First-principles data

Hf$_2$TaTe$_6$ (C2/m, No. 12) | rev-vdW-DF2 | mean atomic volume: 28.6 A^3/atom
Al$_5$B$_2$P$_5$As$_2$ (Imm2, No. 44) | MACE-MPA-0 (machine-learned potential) | mean atomic volume: 18.8 A^3/atom
Ta6V2Au (Immm) | PBEsol | mean atomic volume: 16.6 A^3/atom
CoAl5 (P-62m) | optB88-vdW | mean atomic volume: 14.7 A^3/atom
Mg$_2$TiO$_4$ (magnesium orthotitanate) (Imma, No. 74), (010) biaxial strain, ε = -1.6% | r2SCAN | mean atomic volume: 10.4 A^3/atom
HfTiW$_2$C$_3$ (Cm, No. 8) | r2SCAN | mean atomic volume: 12.0 A^3/atom
Ti$_5$Co$_6$Ni (Immm, No. 71) | r2SCAN | mean atomic volume: 12.3 A^3/atom
CdZn$_7$S$_7$Se (P3m1, No. 156) | PBEsol | mean atomic volume: 20.2 A^3/atom
Sc4SnSiS2 (I-4m2) | HSE06 | mean atomic volume: 20.4 A^3/atom
cubic GeTe (Fm-3m) | r2SCAN+rVV10 | mean atomic volume: 26.2 A^3/atom [experimental value: volume = 27.27 Å³/atom (diffraction)]
Ca$_3$NiO$_4$ (R$\bar{3}$c, No. 167) | r2SCAN | mean atomic volume: 13.1 A^3/atom
β-NbPt$_3$ | r2SCAN | mean atomic volume: 15.7 A^3/atom [experimental value: volume = 15.35 Å³/atom (diffraction)]
NbAuMg (P6$_3$/mmc, No. 194) | PET-MAD-S 1.6 (machine-learned potential) | mean atomic volume: 17.6 A^3/atom
TiMn$_2$S$_6$ (C2/m, No. 12) | rev-vdW-DF2 | mean atomic volume: 18.1 A^3/atom
In$_3$AlSb$_4$ (P2/m, No. 10) | PET-MAD-S 1.6 (machine-learned potential) (remark: doubtful) | mean atomic volume: 26.9 A^3/atom
Ga$_3$Al$_2$P$_4$Sb (R3m, No. 160) | r2SCAN | mean atomic volume: 21.9 A^3/atom
Sc6InGaAl4N12 (Cm, No. 8) | PET-OMAD-S+D3(BJ) (machine-learned potential) | mean atomic volume: 12.5 A^3/atom
CrCo$_2$ (Cmcm, No. 63), (001) biaxial strain, ε = +1% | MEAM (force field) | mean atomic volume: 11.3 A^3/atom
AgNCO (Cmcm, No. 63) | rev-vdW-DF2 (remark: doubtful: it relaxed to a cell whose proportions differ from the given one's by over 8%) | mean atomic volume: 15.4 A^3/atom
RbSc$_5$Te$_8$ (C2/m, No. 12), -2% strain applied along the [100] axis | PBEsol | mean atomic volume: 30.1 A^3/atom
BaAuGa (Pnma, No. 62) | PBEsol | mean atomic volume: 25.0 A^3/atom
Y$_2$ScZn$_6$Al$_6$ (Fmmm, No. 69), +1.2% strain applied along the [001] axis | HISS | mean atomic volume: 18.1 A^3/atom
Ni$_2$MnSb (P4$_2$/mmc, No. 131) | PET-OMat-S (machine-learned potential) | mean atomic volume: 14.4 A^3/atom [experimental value: Ni2MnSb (Fm-3m): volume = 13.50 Å³/atom (diffraction)]
LuAu2 (P6/mmm), +3.6% uniaxial strain along [0001] | r2SCAN | mean atomic volume: 21.0 A^3/atom